Calculated properties

Calculations on tantalum(V) chloride (space group C2/m, #12) with r2SCAN, corrected for spin-orbit coupling yield a heat of formation of -1.6 eV per atom. Experiment gives it a formation enthalpy of -859 kJ/mol (monoclinic, 298 K).

With HSEsol, we obtain for Ti2GeC MAX phase a heat of formation of -1.0 eV per atom.

With optB86b-vdW, we obtain for KBaB5O9 (space group P21/c, #14) a heat of formation of -2.7 eV per atom.

Calculations on CdI2-type iron diiodide with r2SCAN+U+rVV10, corrected for spin-orbit coupling yield a heat of formation of -0.4 eV per atom. Measurements on it find a formation enthalpy of -113 kJ/mol (298 K).

With RPBE, we obtain for PdTe2 (space group P-3m1) a heat of formation of -0.3 eV per atom. Measurements on it find a formation enthalpy of -75.75 kJ/mol, or -0.2617 eV/atom (298.15 K, solution calorimetry).

Calculations on thallous telluride (space group C2/c, #15) with r2SCAN0 yield a heat of formation of -0.4 eV per atom. As measured, it has a formation enthalpy of -19.2 kcal/mol (298 K).

Calculations on Ba9SrTi10O30 (space group P4, #75) with PBE yield a heat of formation of -3.1 eV per atom.

With revTPSS, we obtain for cadmium orthosilicate (space group Fddd, #70) a heat of formation of -1.9 eV per atom.

Calculations on Pd2Al (space group Pnma, #62) with r2SCAN+D4 yield a heat of formation of -0.8 eV per atom.

Calculations on NiAs-type PtPb with BEEF-vdW yield a heat of formation of -0.2 eV per atom. In experiments on it, the formation enthalpy is -0.3596 eV/atom (high-temperature direct synthesis calorimetry).

Calculations on rhombohedral tetraboron carbide with PET-MAD (a learned potential that was trained on r2SCAN), at its own relaxed structure and not DFT's yield a heat of formation of -0.1 eV per atom. As measured, it has a formation enthalpy of -71.13 kJ/mol (298 K).

With vdW-DF2, we obtain for CeRh3 (space group Pm-3m, #221) a heat of formation of -0.7 eV per atom.